Q: What does DFT-LDA give for cubic SnCs₂Br₆ (fixed Cs₂SnCl₆ cell)?
A: The computed VBM–CBM gap is 0.18 eV.

Q: What does PET-OMat-S (machine-learned potential) give for Al₄NiPtRu₂ in #166 (remark: without LO-TO splitting)?
A: The highest Γ-point phonon frequency is 341 cm⁻¹.

Q: What does DFT (PBEsol) give for an atomically thin sheet of Ga₂Tl₂S₃Te (remark: doubtful)?
A: The E_vac − E_CBM is 4.85 eV.

Q: What does PET-OMat-S (machine-learned potential) give for baddeleyite-type TiO₂ in #14 (-1.5% (010) biaxial strain)?
A: The V/N is 9.8 Å³/atom.
As measured, unstrained TiO2 (P21/c) has a volume of 8.68 Å³/atom (diffraction).

Task: estimate the DFT (PBEsol) result for Sc2O3 in R3m (+1.2% uniaxial strain along [11-20]).
Answer: V/N 12.1 Å³/atom
As measured, unstrained Sc2O3 (Ia-3) has a volume of 11.89 Å³/atom (296 K, diffraction).

Task: estimate the DFT (r2SCAN) result for Si₃Sn in #115 (+0.8% (001) biaxial strain).
Answer: min. optical phonon freq. at Γ (imag. as negative) 107.8 cm⁻¹

Q: What does MACE-MPA-0 (machine-learned potential) give for NbTaAg₂O₆ in #146?
A: The V/N is 12.7 Å³/atom.

Task: estimate the DFT (PBE) result for A15 V₃Ge in #223.
Answer: lattice parameter along the a axis 4.764 Å, crystallographic density D_x 6.923 g/cm³, average nearest-neighbor distance 2.453 Å, smallest first-neighbour distance of germanium 2.663 Å and maximum first-shell bond length around germanium 2.663 Å
When it is measured, a = 4.77 Å (powder).